trigonal Bi₃TeSe₂ (space group No. 164) by HSE06+D3 → calculated VBM–CBM gap 0.00 eV
tetragonal CdIn₂Se₄ (cadmium indium selenide) (space group No. 121) by HSE06 → calculated VBM–CBM gap 1.66 eV [lab value: CdIn2Se4 (phase not stated): band gap 1.51 eV (indirect)]
BiTaO4 (space group Pnna) by r2SCAN → calculated VBM–CBM gap 3.51 eV [lab value: BiTaO4 (phase not stated): band gap 2.6 eV]
tetragonal NaGaTe₂ (space group No. 140) by HSE06 → calculated VBM–CBM gap 0.86 eV
α-CsCl (space group Pm-3m) by PBE0 → calculated VBM–CBM gap 7.15 eV [lab value: band gap 8.3 eV]
monoclinic AgGaTeSe (space group No. 9) by HSE06 → calculated VBM–CBM gap 1.25 eV
orthorhombic Cd₂MnTe₃ (space group No. 44) by HSE06 → calculated VBM–CBM gap 2.08 eV
trigonal Ba₅Nb₄O₁₅ (space group No. 164) by DD-r2SCANH with spin-orbit coupling → calculated VBM–CBM gap 4.89 eV [lab value: band gap 3.59 eV (powder, UV-vis diffuse reflectance)]
Ba2La2ZnW2O12 (space group R-3) by HSE06 → calculated VBM–CBM gap 4.75 eV [lab value: band gap 3.75 eV (powder, diffuse reflectance)]
ZnZrNb2O8 (space group P2) by HSE06 → calculated VBM–CBM gap 4.96 eV
rhombohedral Sb₂TeBr (space group No. 166) by HSE06 (remark: without spin-orbit coupling) → calculated VBM–CBM gap 0.28 eV
tetragonal Cd₂Ge₇O₁₆ (space group No. 117) by HSE06 → calculated VBM–CBM gap 4.30 eV
orthorhombic NiMnO₂(OH) (space group No. 36) by HSE06 → calculated VBM–CBM gap 3.68 eV
monoclinic KTbPdO₃ (space group No. 12) by HSE06 (remark: 4f levels left out) → calculated VBM–CBM gap 2.43 eV
Ti(SeO3)2 (space group P21/c) by HSE06 with spin-orbit coupling → calculated VBM–CBM gap 4.30 eV
tetragonal AgCuAl₂S₄ (space group No. 121) by HSE06 → calculated VBM–CBM gap 2.53 eV
cubic MgCd₃S₄ (space group No. 215) by DD-r2SCANH with spin-orbit coupling → calculated VBM–CBM gap 3.33 eV
orthorhombic Y₃AuO (space group No. 62) by r2SCAN+rVV10 → calculated VBM–CBM gap 0.00 eV
rhombohedral Bi₄Te₃Se₃ (space group No. 160) by r2SCAN+D4 → calculated VBM–CBM gap 0.52 eV
rhombohedral CdInAsS (space group No. 160) by DD-r2SCANH with spin-orbit coupling → calculated VBM–CBM gap 0.98 eV
tetragonal ZrF₄ (zirconium fluoride) (space group No. 84) by an optimally tuned hybrid with spin-orbit coupling → calculated VBM–CBM gap 10.07 eV
orthorhombic La₂Ag₅Al₅ (space group No. 47) by r2SCAN → calculated VBM–CBM gap 0.00 eV
orthorhombic Rb₂Ce₂S₅ (space group No. 64) by HSE06 → calculated VBM–CBM gap 1.46 eV
hexagonal Sm₃CuGeS₇ (space group No. 173) by an optimally tuned hybrid (remark: 4f levels left out) → calculated VBM–CBM gap 2.97 eV [lab value: band gap 2.29 eV (hexagonal, approximate)]